revTPSS run on AlBNP in P3m1 finished: density of states within about 0.4 eV of the Fermi level = 0.127 states/eV per atom
OFR2 run on Nb-Au compound NbAu2 in P6/mmm, #191 finished: volume = 16.9 Å³ per atom [measured: volume 16.69 Å³/atom (diffraction)]
HSE06+D3 run on Ga2 In1 Se2 Te1 in P3m1, #156, -2% biaxial strain parallel to (0001) finished: volume = 27.9 Å³ per atom
DFT-r2SCAN run on Co-Cu-Al compound Co5CuAl6 in Cmmm, #65 (remark: doubtful) finished: volume = 11.7 Å³ per atom
EAM (force field) run on Ta-W-Co compound Ta3W2Co in Cmmm, #65 finished: volume = 16.1 Å³ per atom
DFT-r2SCAN run on Pu-Al compound PuAl2 in Fd-3m, #227 (remark: not the ground state) finished: volume = 20.0 Å³ per atom
DFT-HSE06 run on Al1 As2 Ga1 In2 P2 in Cmm2, #35 finished: volume = 24.1 Å³ per atom
DFT-r2SCAN run on Fe-Pt-Ni compound Fe5Pt4Ni4 in I4/m, #87, pressure: 8 GPa finished: density of states within about 0.4 eV of the Fermi level = 0.759 states/eV per atom, spin polarisation near the Fermi level = -62.06 %, largest spin moment on one atom = 3.067 μB
MACE-MPA-0 (machine-learned potential) run on RbLiIrCl6 (rubidium lithium iridium chloride) in P312, #149 finished: shear modulus (Hill average) = 5.63 GPa, Young's modulus (Hill average) = 14.70 GPa, elastic constant C11 = 24.87 GPa, elastic constant C12 = 12.24 GPa, elastic constant C13 = 8.39 GPa, elastic constant C33 = 13.30 GPa
DFT (LDA) run on Al1 F1 N1 in C2/m, #12, in the InNF lattice finished: mean electron mass = 0.63 electron masses
Stillinger-Weber (force field) run on Hg3Zn3S2Se4 in Cm finished: volume = 24.4 Å³ per atom
SevenNet-l3i5 (machine-learned potential) run on Zr2TiCu3 in P4/mmm (remark: without LO-TO splitting) finished: top optical phonon = 236 cm⁻¹